DFT results

| Crystal | Symmetry | System | Functional | Remark | Result | experimental value |
|---|---|---|---|---|---|---|
| monoclinic Rb2LaYTe4 | P2/m | - | MS1 | - | mh* (harmonic average over directions) 0.467 m₀ | - |
| orthorhombic Mn5Ga6 | Immm | - | MACE-MPA-0 (machine-learned potential) | - | shear modulus (VRH average) 38.71 GPa; VRH-averaged elastic modulus E 101.0 GPa; isotropic Poisson ratio (VRH) 0.304; longitudinal sound speed in the polycrystalline material 4.348 km s⁻¹; transverse acoustic velocity vT in polycrystalline form 2.307 km s⁻¹; elastic-constant Debye temperature TD 315.6 K | - |
| MoMnAs | P42/mmc | - | PBEsol+DMFT | - | calculated bandgap energy 0.00 eV | - |
| tetragonal Mg5Zr3 | I4/mmm | - | DFT-PBEsol | - | average volume per atom 21.5 Å3/atom | - |
| body-centered cubic Ni | - | - | PBEsol+DMFT | - | calculated bandgap energy 0.00 eV | Ni (phase not stated): band gap = 0 eV (a metal, no gap) |
| trigonal Sc3As2Te | P-3m1 | - | PET-MAD-S 1.6 (machine-learned potential) | - | min. optical phonon freq. at Γ (imag. as negative) 94.91 1/cm | - |
| hexagonal WSeTe | P-6m2 | - | rev-vdW-DF2 | - | average volume per atom 22.9 Å3/atom | - |
| CaLaPd2Si4 | Amm2 | - | PET-OMat-S (machine-learned potential) | - | average volume per atom 19.4 Å3/atom | - |
| monoclinic Ba3IrO6 | C2/m | - | SCAN | - | maximum spin magnetic moment on a single atom 0.000 Bohr magnetons | - |
| orthorhombic Fe5PdNi6 | Cmmm | uniaxial ε_[100] = -4.5%, ε⊥ = 0 | vdW-DF2 | - | net spin moment 1.32 μB/atom | - |
| triclinic C5H5NS3 | P-1 | - | optPBE-vdW | - | mh* (harmonic average over directions) 3.851 m₀ | - |
| wurtzite InP | P63mc | +0.75% shear strain between [0001] and [1-100] | DFT-PBEsol | - | me* 0.05 m₀ | InP (P63mc): electron mass = 0.078 m_e (nanostructure, along c, magneto-photoluminescence up to 29 T) |
| Co3Ga | Fm-3m | - | DFT-r2SCAN | - | length of lattice vector a 5.673 Å; density ρ 8.966 g/cm^3; mean nearest-neighbor separation 2.457 Å | - |
| TiAs2O6F2 | P-3m1 | - | evGW0@r2SCAN | - | calculated minimum vertical band gap 5.392 eV | - |
| tetragonal LuScCu2O2Se2 | P4mm | uniaxially strained by -3% along [110] | mBJ | - | 50th-percentile optical transition energy 6.013 eV | - |
| tetragonal MnFe2PdCo2 | P4mm | - | DFT-PBEsol | doubtful: it relaxed to a cell whose proportions differ from the given one's by over 8% | average volume per atom 12.0 Å3/atom | - |
| rhombohedral BaNi4O8 | R-3m | - | SCAN | doubtful: it includes the strain energy of another functional's geometry | ΔEf -1.49 eV/atom | - |
| tetragonal Ti2Nb3Cu5 | P4/mmm | - | r2SCAN+rVV10 | - | N(E) within ~0.2 eV of EF 0.925 states/eV per atom | - |
| AuCuTe | Cmcm | - | SOGGA11 | - | N(E) within ~0.2 eV of EF 0.138 states/eV per atom | - |
| triclinic C3H20Cl2N2O5Pt | P-1 | at 2 GPa | rVV10 | doubtful: the cell isn't fully relaxed | min. optical phonon freq. at Γ (imag. as negative) -127.8 1/cm | - |
| tetragonal MoAu8 | I4/mmm | - | DFT-PBEsol | - | stiffness matrix element C13 170.8 GPa; stiffness matrix element C33 182.8 GPa; stiffness matrix element C44 40.97 GPa; maximum spin magnetic moment on a single atom 1.378 Bohr magnetons; isotropic Poisson ratio (VRH) 0.442; longitudinal sound speed in the polycrystalline material 3.330 km s⁻¹ | - |
| Ga4N3P | Amm2 | - | DFT-r2SCAN | - | shear modulus (VRH average) 83.76 GPa; VRH-averaged elastic modulus E 211.4 GPa; isotropic Poisson ratio (VRH) 0.262; empirically predicted hardness HV 12.65 GPa; longitudinal sound speed in the polycrystalline material 6.923 km s⁻¹; transverse acoustic velocity vT in polycrystalline form 3.931 km s⁻¹ | - |
| Pd5Ag2Te | I4mm | +1.2% uniaxial strain along [001] | DFT-r2SCAN | - | length of lattice vector a 6.703 Å; cell length c 5.903 Å; density ρ 10.96 g/cm^3; mean nearest-neighbor separation 2.666 Å; shortest Ag–neighbor distance in the first coordination shell 2.793 Å; longest center-to-vertex distance in the Ag coordination polyhedron 2.952 Å | - |
| orthorhombic CeFeGe2 | Cmcm | lattice parameters set to CeFeSi2 values | DFT-PBEsol | - | calculated bandgap energy 0.00 eV | - |
| tetragonal SrLiZnAs2 | I-4m2 | - | DFT-PBEsol | - | average volume per atom 20.2 Å3/atom | - |
| L12 FePd3 | - | NM calculation | DFT (LDA) | - | calculated bandgap energy 0.00 eV | FePd3 (Pm-3m): band gap = 0 eV (a metal, no gap) |
| Ge5SSe3Te | R3m | at 4 GPa | DFT-PBEsol | - | ΔV/V0 -6.634 % | - |
| Cu2CrGaO4 | P-3m1 | spins up-up-down | BLYP | - | net spin moment 0.12 μB/atom | - |
| cubic CuGaC4N4 | P-43m | - | HSE06+BSE | - | electron–hole binding energy of the lowest direct excitonic state 1.733 eV; EX (lowest bright state) 3.078 eV; real part of the complex refractive index at 589 nm with excitonic effects 1.868 | - |
| Ge3Si2C | Cm | +1% biaxial strain in the (001) plane | DFT-r2SCAN | - | N(E) within ~0.2 eV of EF 0.059 states/eV per atom; E(ε) − E(0) 2.255 meV per atom; ⟨σ∥⟩ (tension positive) 2.120 GPa | - |
| tetragonal Y6In3O2 | I4/mmm | +1.6% biaxial strain parallel to (001) | r2SCAN+D3(BJ)-ATM | - | average volume per atom 24.8 Å3/atom | - |
| orthorhombic TiPdSi2 | Pmmm | - | PET-OMat-S (machine-learned potential) | - | average volume per atom 14.3 Å3/atom | - |